First-principles data

crystal	symmetry	system	method	remark	result	experiment
sulvanite-type Cu3TaS4	P-43m	-	PET-OMat-S+D3(BJ) (machine-learned potential)	-	volume 19.7 Å^3/atom	-
Li3Bi	P63/mmc	-	GGA-PBEsol	-	a-axis length 4.763 Å; unit-cell parameter c 8.463 Å	-
PtPd2Ni3Si3	Amm2	-	GGA-PBEsol	-	density of electronic states g(E) within roughly 0.4 eV on either side of the Fermi level 0.245 states/eV per atom	-
InGaSSe	Cm	2D sheet, 2L	HSE06@PBE	-	calculated bandgap 2.12 eV	-
Pb4SnTe5	C2/m	neutral Pb vacancy (site 2 of 2), 30 atoms per supercell, pure elements as reference	PET-OMat-S (machine-learned potential)	-	E_f 1.21 eV	-
Mg2Cd3ZnO6	C2/m	-	GGA-PBE	-	volumetric mass density 6.514 g/cc; mean NN distance 2.217 Å; a-axis length 14.03 Å; unit-cell edge length b 3.185 Å; unit-cell parameter c 6.447 Å; ∠(a, c) of the conventional cell 104.3 degrees	-
MnB2VO6	R-3	-	GGA-PBE	-	density of electronic states g(E) within roughly 0.4 eV on either side of the Fermi level 0.361 states/eV per atom; spin polarization around the Fermi energy 99.97 %; maximum local spin moment 3.884 Bohr magnetons	-
SbAsI6	R3	2D sheet, 1L	PBE+D3(BJ)	-	formation energy -0.53 eV atom⁻¹	-
theta-Al2O3	-	-	rigid-ion Morse (force field)	-	volume 8.9 Å^3/atom	volume = 9.37 Å³/atom (diffraction)
MgZn2O3	Cmc21	-	HSE	-	calculated largest gap near EF 3.199 eV; calculated energy separation between the highest filled and lowest empty states 3.199 eV	MgZn2O3 (alloy, P63mc): band gap = 3.99 eV (film, optical transmission)
ordered Hf0.5Ti0.5Si2 (110) surface	F222	4.2 Å slab	GGA-PBEsol	-	mean NN distance 2.455 Å; distance between the top and bottom atomic planes of the slab 3.046 Å; minimum interatomic distance 2.389 Å	-
h-MgO	-	-	GGA-PBEsol	doubtful: it includes the strain energy of another functional's geometry	formation energy -2.72 eV atom⁻¹	MgO (Fm-3m): formation enthalpy = -601.6 kJ/mol (298 K, microcrystal)
RbSrCO3F (11-20) surface	P-6m2	7.9 Å slab	HSE	-	calculated bandgap 4.97 eV	-
In2GaAlSb2As2	Cm	-	r²SCAN	doubtful: it includes the strain energy of another functional's geometry	mixing energy relative to In2GaAlSb4 and In2GaAlAs4 in the Cm structure 21.13 meV/atom	-
WSiGe (010) surface	Pmmn	16.0 Å slab	LDA	-	vacuum work function 4.68 eV	-
Zn2SO	P4/mmm	-	r²SCAN	doubtful: the gap is so narrow that the bands may be inverted	hole effective mass mh* harmonically averaged over directions 0.360 m₀	-
Zr2GeSiO8	I-4	neutral Ge-on-Zr antisite defect (site 2 of 2), 24-atom simulation cell	GGA-PBEsol	-	calculated largest gap near EF 1.719 eV; calculated energy separation between the highest filled and lowest empty states 1.719 eV	-
Al3B2P2As3 (11-20) surface	R3m	3.7 Å slab	GGA-PBE	-	electron affinity χ 3.94 eV	-
Ca6SnGeO2	Fm-3m	-	MACE-MPA-0 (machine-learned potential)	-	bulk modulus K 61 GPa	-
Zr3TiPt4Si4	Pm	-	r²SCAN	-	a-axis length 6.569 Å; unit-cell edge length b 3.883 Å; unit-cell parameter c 7.513 Å	-
Hf2Zr2CN3	P-3m1	-	MACE-MPA-0 (machine-learned potential)	-	elastic constant C44 104.1 GPa; νH 0.262; longitudinal sound velocity vl (polycrystalline) 6.577 km/s; polycrystalline transverse sound velocity 3.733 km/s; θD from the mean sound velocity 535.9 K	-
FeSi-type RuSi	P213	Fe substituting for Ru, 3.12% Fe	GGA-PBEsol	-	calculated energy separation between the highest filled and lowest empty states 0.199 eV	-
ordered Cd0.5Zn0.5S	P-4m2	-	r²SCAN	-	a-axis length 3.956 Å; unit-cell parameter c 5.710 Å	-
Sn2Si4C3Ge3	P3m1	neutral Sn-on-Ge antisite defect (site 2 of 3), 36-atom simulation cell	GGA-PBEsol	-	calculated energy separation between the highest filled and lowest empty states 0.000 eV	-